DFT results

Crystal & Space group & Case & Functional & Remark & Average volume per atom [Å3/atom] & experimental value \\
\hline
Ni2FeCr & Pmmm, No. 47 & ε_biax = +0.8% in the (001) plane & SevenNet-l3i5 (machine-learned potential) & - & 11.1 & - \\
Na2Ba3Sr3 & R3m & - & SevenNet-0 (machine-learned potential) & - & 53.6 & - \\
monoclinic HfO2 & P21/c & - & DFT (PBE) & - & 11.8 & volume 11.53 Å³/atom (diffraction) \\
Pt2NbTe6 & C2/m, No. 12 & - & PET-OMat-S (machine-learned potential) & - & 27.4 & - \\
FeMnAs & P-62m, No. 189 & ε_biax = +1.5% in the (10-10) plane & DFT (PBE) & - & 13.2 & unstrained FeMnAs (P-62m): volume 13.38 Å³/atom (diffraction) \\
Y3In2Al2GaN8 & Cm & -2.4% uniaxial strain along [100] & r2SCAN meta-GGA & - & 11.9 & - \\
rutile SnO2 & P42/mnm, No. 136 & - & DFT (PBEsol) & - & 12.7 & volume 11.91 Å³/atom (diffraction) \\
rutile WO2 & - & - & PET-MAD-S 1.6 (machine-learned potential) & - & 11.0 & WO2 (P21/c): volume 11.09 Å³/atom (diffraction) \\
Ti2ZrPb3O9 & Cmm2, No. 35 & - & DFT (PBE) & - & 14.3 & - \\
KI & P63/mmc, No. 194 & external pressure of 1 GPa & PBE+D3(BJ) & - & 40.3 & KI (Fm-3m) at ambient pressure: volume 43.78 Å³/atom (diffraction) \\
Ni3ZnC & Pm-3m & - & DFT (PBE) & - & 10.7 & - \\
ZrO2 & Pbcn & - & PET-OMat-S (machine-learned potential) & - & 12.7 & ZrO2 (P21/c): volume 11.72 Å³/atom (diffraction) \\
WTiTe8 & P422, No. 89 & ε_biax = +2.4% in the (001) plane & MACE-MPA-0 (machine-learned potential) & - & 30.2 & - \\
B4P2AsSb & Cm, No. 8 & - & DFT (PBEsol) & - & 13.5 & - \\
h-MgO & - & +1.5% uniaxial deformation along [0001] & rigid-ion Morse (force field) & - & 11.4 & unstrained MgO (Fm-3m): volume 9.35 Å³/atom (300 K, diffraction) \\
Zn3MgS4 & Pm-3m, No. 221 & - & DFT (PBE) & - & 17.1 & - \\
AuFeB8 & C2/m, No. 12 & - & DFT (PBEsol) & doubtful & 8.2 & - \\
InAlAsBi & Pmm2, No. 25 & - & MACE-MPA-0+D3(BJ) (machine-learned potential) & - & 29.9 & - \\
BiCu & P63/mmc, No. 194 & +1.2% uniaxial deformation along [1-100] & DFT (PBE) & - & 22.0 & - \\
Ga4P3As & Amm2, No. 38 & external pressure of 3 GPa & DFT (PBE) & - & 20.7 & - \\
CuAsSe2 & R3m, No. 160 & - & DFT (PBE) & - & 24.5 & - \\
Co3Rh & P-6m2, No. 187 & - & CHGNet 0.3.0 (machine-learned potential) & - & 12.0 & - \\
Li4Ag2ZnGe & R3m & +1.5% uniaxial strain along [0001] & SevenNet-0 (machine-learned potential) & - & 16.0 & - \\
AlSc2N3 & Imm2, No. 44 & - & PET-OMat-S (machine-learned potential) & - & 13.2 & - \\